First-principles data

| Compound | Symmetry | System | Theory | Result | measured |
|---|---|---|---|---|---|
| As4CdLi4Mg3 | #215 | - | HSE | theoretical bandgap energy 1.97 eV | - |
| CoGeMnZn | #216 | - | r²SCAN | largest atomic magnetic moment 3.36 μ_B; net magnetization 0.93 T; magnitude of the spin polarisation of the Fermi-level density of states 50 %; ferromagnetic stabilization energy relative to the lowest competing magnetic order 86 meV per magnetic atom | - |
| F6MoZr | #225 | - | r²SCAN | net magnetization 0.25 Bohr magnetons per atom | - |
| H2Si2O3 | R-3 | - | HSE | theoretical smallest direct band-gap energy Eg,dir 8.25 eV | - |
| CrHO6Si2 | #5 | - | r²SCAN+U | largest atomic magnetic moment 2.46 μ_B; net magnetization 0.00 T; ferromagnetic stabilization energy relative to the lowest competing magnetic order -1 meV per magnetic atom | - |
| NbO6Rb2Ta | #160 | - | r²SCANh | theoretical bandgap energy 3.77 eV | - |
| AcOCl | P4/nmm | - | rev-vdW-DF2 | formation energy from the elements -3.38 eV atom⁻¹ | - |
| F6OSi2 | #148 | - | r²SCAN | formation energy from the elements -3.32 eV atom⁻¹ | - |
| Na3Li | R-3m | - | r²SCAN | net magnetization 0.00 Bohr magnetons per atom | - |
| ordered PtSe0.5S0.5 | #115 | - | HSE | theoretical smallest direct band-gap energy Eg,dir 1.53 eV; ρ 10.36 g cm⁻³; energy relative to competing phases 15 meV atom⁻¹ | - |
| ordered W0.5Mo0.5Cl3 | #13 | - | r²SCAN+U+rVV10 | cell volume per atom 24.2 Å³/atom | - |
| NbSeCl | P21/m | - | r²SCAN+rVV10 | net magnetization 0.00 Bohr magnetons per atom | - |
| Cl5FeRb2 | #8 | - | r²SCAN+U+rVV10 | ρ 2.84 g cm⁻³ | - |
| C14 CeOs2 | P63/mmc | - | GGA-PBE | cell volume per atom 18.5 Å³/atom | - |
| Ba2GaO6Ta | #166 | - | r²SCAN | ρ 7.43 g cm⁻³; E_coh per atom 6.16 eV atom⁻¹ | - |
| ClCrF2 | #141 | transition: Néel | r²SCAN+U fit to orders, Monte Carlo | T_N from exchange constants fitted to spin-configuration energies 77 K | - |
| Cu3F3Mn2O3 | #1 | - | r²SCAN | largest atomic magnetic moment 3.22 μ_B; net magnetization 0.00 T; ferromagnetic stabilization energy relative to the lowest competing magnetic order -31 meV per magnetic atom | - |
| Al2PbTe4 | #82 | - | r²SCAN+rVV10 | cell volume per atom 33.5 Å³/atom | - |
| As3Mn3Ni2Pt | #119 | - | r²SCAN | cell volume per atom 15.7 Å³/atom | - |
| GdNbIr2Sb2 | I-42d | - | r²SCAN | cell volume per atom 21.6 Å³/atom | - |
| AgI6Nb | #163 | - | r²SCAN+rVV10 | net magnetization 0.00 Bohr magnetons per atom | - |
| copper(II) hexafluorozirconate (CuZrF6) | #87 | - | r²SCAN | ρ 3.53 g cm⁻³; energy relative to competing phases 48 meV atom⁻¹; E_coh per atom 5.02 eV atom⁻¹ | - |
| Be2NiS3 | #131 | - | r²SCAN | theoretical bandgap energy 0.73 eV | - |
| CdSe4SnTl2 | #121 | - | Slack's formula on r²SCAN+rVV10's elastic constants | κL (Slack, 300 K) 1.3 W/mK | - |
| 1T-TaS2 | P-3m1 | - | r²SCAN+rVV10 | theoretical bandgap energy 0.00 eV | - |
| BCaPt3 | #99 | - | GGA-PBE | cell volume per atom 16.0 Å³/atom | - |
| C2ScV | #166 | - | r²SCAN | net magnetization 0.00 Bohr magnetons per atom | - |
| iron tribromide (FeBr3) | #58 | - | r²SCAN+U+rVV10 | cell volume per atom 25.8 Å³/atom | - |
| Ba2GaZn3 | #191 | - | r²SCAN | net magnetization 0.00 Bohr magnetons per atom | - |
| 3R-copper(I) chromite | - | - | r²SCAN | largest atomic magnetic moment 2.41 μ_B; net magnetization 0.00 T; ferromagnetic stabilization energy relative to the lowest competing magnetic order -17 meV per magnetic atom | ordered moment 2.8 μB (for Cr, give or take 0.2, the largest moment of an elliptical helix, at 5 K, by neutron diffraction, on a single crystal) |
| As2MnO4 | #4 | - | r²SCAN+U | cell volume per atom 15.6 Å³/atom | - |
| IrSiTh | #194 | - | r²SCAN | net magnetization 0.00 Bohr magnetons per atom | - |